Crystal; Space group; Case; experimental value; Theory; Remark; Result
Co3Cu; Pm-3m; -; -; RPBE; -; V/N 12 Å³/atom
NaLi₆Sc; R-3m; Ga substituting for Li (GaLi) (next to 4 Li, 1 Na and 3 Sc), 1 of 24 replaced; -; DFT-LDA; -; mean density of states in a window of roughly ±0.4 eV centred on EF 0.713 states/eV per atom
MgO (001) surface; -; t_film = 8.5 Å; surface energy = 1.2 J/m² (rock-salt, (001) face); SCAN; -; E_surf 1.1 J m⁻²
PtZnSn2; P-3m1; (10-10) surface, 15.2 Å film; -; GGA-PBEsol; -; work function Φ 4.3 eV
Ga₃AlIn₂N₆ (10-10) surface; P31m; t_film = 4.9 Å; -; MACE-MPA-0 (machine-learned potential); -; E_surf 1.5 J m⁻²
SiO₂; Pna2₁; -; SiO2 (P3121): volume = 12.58 Å³/atom (diffraction); BKS (force field); doubtful: it relaxed to a cell whose proportions differ from the given one's by over 8%; V/N 15 Å³/atom
Cd3Zn3S4Se2; P3m1; Al substituting for Cd (site 2 of 3), 1 in 9; -; GGA-PBEsol; -; "calculated width of the largest electronic gap close to EF 0.941 eV; calculated HOMO-LUMO gap 0.000 eV"
ordered Sn₀.₂Ge₀.₂Si₀.₆; R3m; Sb substituting for Sn (SbSn) (site 2 of 2), 1 of 6 replaced; -; DFT-LDA; doubtful; mean density of states in a window of roughly ±0.4 eV centred on EF 0.146 states/eV per atom
ordered Si₀.₅Ge₀.₂₅Sn₀.₂₅; P-4m2; Mg substituting for Sn (MgSn), doped with 12.5% magnesium and biaxially strained by +2% in the (001) plane; -; GGA-PBEsol; doubtful: the moment doesn't fit the electron count, so bands are partly filled on this k-mesh; "total spin magnetic moment of the cell 0.889 μ_B; largest single-site spin moment (m_max) 0.043 μ_B"
HfGeSi₂O₈; I-4m2; -; -; WC; -; directional harmonic mean hole mass ⟨1/mh*⟩⁻¹ 1.990 m_0
Ga₄Al₂P₃SbAs₂; Cm; -; -; GGA-PBEsol; doubtful: it includes the strain energy of another functional's geometry; ΔEf -0.3 eV per atom
Fe₂CoNi (100) surface; Imm2; t_film = 3.7 Å; -; GGA-PBE; -; "mean nearest-neighbour distance 2.392 Å; separation of the film's two opposite outermost atomic planes 2.403 Å; smallest interatomic separation 2.289 Å"
Cs₂RbI₃; I4/mmm; -; -; PBE+D3; -; calculated bandgap 3.8 eV
Au6AsPS6; R3; -; -; PBE+D3; doubtful: it includes the strain energy of another functional's geometry; alloy formation enthalpy from the R3c parent compounds Au₃AsS₃ and Au₃PS₃ 1.538 meV atom⁻¹
LaNi₂P₂; I4/mmm; S substituting for P (SP), 25% S substitution; -; r²SCAN; -; "unit cell dimension a 3.846 Å; cell parameter along the c axis 10.95 Å; average bond length at the dopant site (5 nearest neighbors) 2.467 Å; change in cell volume per atom 4.887 %"
ordered AlAs₀.₂₅P₀.₇₅; P-43m; -; -; WC; -; conduction-band effective mass 0.30 m_0
ordered Ba₀.₅Sr₀.₅Cl₂ (101) surface; P4/mmm; t_film = 4.1 Å; -; PBEsol+D3; -; electron affinity χ 1.4 eV
HfZr₅N₆; C2/m; F substituting for N (FN) (next to 2 Hf and 4 Zr), 8.33% F substitution; -; r2SCAN+SOC; -; mean density of states in a window of roughly ±0.4 eV centred on EF 0.320 states/eV per atom
ordered In₀.₆Al₀.₄As₀.₈Sb₀.₂; Cm; neutral vacancy on the As sublattice (VAs) (site 2 of 4), relative to the pure elements, supercell of 30 atoms; -; GGA-PBEsol; -; defect formation enthalpy ΔHf 2.2 eV
KTlAg₆Se₄; Cm; -; -; LAK; -; alloy formation enthalpy from the C2/m parent compounds KAg₃Se₂ and TlAg₃Se₂ -0.263 meV atom⁻¹
Zr3VN4; Cmmm; -; -; MACE-MPA-0 (machine-learned potential); -; V/N 11 Å³/atom
SrCd2P2; -; (0001) film, about 15 Å thick (on the ordered crystal's own axes), with Zn for the outermost Cd; -; GGA-PBE; -; electron affinity χ 4.5 eV
ordered Mg₀.₅Zn₀.₅SiN₂; P2/m; -; -; rev-vdW-DF2; doubtful: it includes the strain energy of another functional's geometry; alloy formation enthalpy from the R-3m parent compounds ZnSiN₂ and MgSiN₂ -5.925 meV atom⁻¹
Ti (001) surface; Fm-3m; t_film = 18.3 Å; Ti (phase not stated): mean surface energy = 1.69 J/m² (at melting point); CHGNet 0.3.0 (machine-learned potential); -; E_surf 0.8 J m⁻²
ZnIn₂Se₄; I-4; neutral Se self-interstitial (Seᵢ), 35-atom supercell; -; GGA-PBEsol; -; largest host-atom relaxation distance 0.889 Å
TiCoSi (010) surface; Pnma; t_film = 5.5 Å; -; GGA-PBEsol; -; E_surf 2.7 J m⁻²
wurtzite MgTe (10-10) surface; -; t_film = 16.0 Å; bulk MgTe (β, wurtzite, P63mc): band gap = 3.49 eV (direct); r2SCAN+D3(BJ); -; calculated bandgap 3.0 eV
MgTiO₃; R32; -; MgTiO3 (R-3): volume = 10.25 Å³/atom (diffraction); SevenNet-0 (machine-learned potential); -; V/N 10 Å³/atom
HfTiO4; I41md; (110) surface, 7.1 Å film; -; PW91; -; E_vac − E_VBM 7.7 eV
MoOSe; P2₁3; -; -; PET-OMAD-S (machine-learned potential); -; V/N 14 Å³/atom
Cs₂SnF₆ (11-20) surface; P-3m1; t_film = 9.4 Å; -; HSE06@PBE; -; calculated bandgap 7.5 eV
Ti2MoAl; Fm-3m; (110) surface, 11.1 Å film; -; PET-OMat-S (machine-learned potential); -; E_surf 2.0 J m⁻²